Calculated properties

tin hexaselenohypodiphosphate (#148) by derived from a calculation of effective masses (r²SCAN on HSE06+D3's structure, without spin-orbit coupling) → mean electron mass within the layers in r2SCAN 0.25 mₑ
C14 zirconium dialuminide, wavelength: 250, thickness: 10 by PBE, for the best-conducting or the mean polarisation → energy of the lowest plasmon for the best-conducting or the mean polarisation 15.89 eV
ThNI (Pmmn), no spin by r²SCAN+rVV10 → formation energy -1.90 eV per atom
La3BiN (#221) by isotropic Eliashberg theory in PBEsol → superconducting temperature by isotropic Eliashberg theory 4.2 K
Ba3In2WO9 (P-3m1) by r2SCAN → net magnetic moment 0.00 μB per atom
Ba2MnS3 (Pnma) by HSE06 → calculated least direct gap 2.78 eV
Ca2SeS (#166) by a fit to the RPA's screening (on r²SCAN's bands) → inverse range of the screening 1.26 Å⁻¹
BeAl2O4 (Pnma) by HSE06 → calculated least direct gap 8.33 eV [measured: band gap 9.0 eV (single crystal, 300 K, estimate from VUV reflection and luminescence excitation spectra)]
HfBeAs2 (#156) by r2SCAN → formation energy -0.62 eV per atom
Li2TiH6 (#189) by DD-r²SCANH → calculated band gap 4.00 eV
MgPH (#40) by r2SCAN → density 1.77 g/cm³, energy above competing phases 41 meV/atom, cohesive energy 2.91 eV/atom
CaIn2 (#194) by r²SCAN+rVV10 → spin polarisation of the current, negative for the minority spin 0.0 %, root-mean-square Fermi velocity 6.18 10⁵ m/s, lowest plasma frequency of any direction 1.58 eV, resistivity times mean free path 71.9 10⁻¹⁶ Ω m², resistivity times mean free path, along the best axis 59.2 10⁻¹⁶ Ω m², resistivity times mean free path, along the worst axis 126.2 10⁻¹⁶ Ω m²
NaAs4O6Cl (C2/m) by r²SCAN+rVV10 (remark: without LO-TO splitting) → highest zone-center phonon frequency 814 cm⁻¹
Li2Tm3PS4 (P3m1) by HSE06 (remark: 4f levels left out) → calculated band gap 1.50 eV
RbZnSb (#194) by HSE06 → formation energy -0.47 eV per atom
Pb2OF2 (#67) by r2SCAN → density 7.89 g/cm³, cohesive energy 4.04 eV/atom [measured: Pb2OF2 (phase not stated): density 8.16 g/cm³ (tetragonal)]
antimony selenide iodide (#62) by r²SCAN+rVV10 (remark: without LO-TO splitting) → highest zone-center phonon frequency 219 cm⁻¹ [measured: SbSeI (Pnma): highest zone-centre phonon 206 cm⁻¹ (film, Raman scattering)]
ferroelectric lithium metaniobate by r2SCAN → density-of-states mass of the electrons 7.94 mₑ, electron mass in the lightest direction 1.23 mₑ, electron mass in the heaviest direction 1.90 mₑ, electrons' distance to the next band at their edge 0.52 eV, density-of-states mass of the holes 8.77 mₑ, hole mass in the lightest direction 3.24 mₑ
RbAlSiTe4 (I222) by r²SCAN+rVV10 → density 4.17 g/cm³, energy above competing phases -16 meV/atom, cohesive energy 3.38 eV/atom
TaSeS (#156) by r²SCAN+D4, from the Fermi surface → mean plasma frequency 4.49 eV
CaMn2Bi2 (P21/m) by HSE06 → calculated least direct gap 0.57 eV
CsCdSb (#194) by r²SCAN+rVV10 → energy above competing phases 18 meV/atom
Mg6RhGe2H6 (#164) by r2SCAN → density 3.31 g/cm³, energy above competing phases 53 meV/atom, cohesive energy 2.80 eV/atom, states at Fermi level 0.14 per eV per atom
CsHgAlTe3 (C2/m) by r²SCAN+rVV10 → formation energy -0.67 eV per atom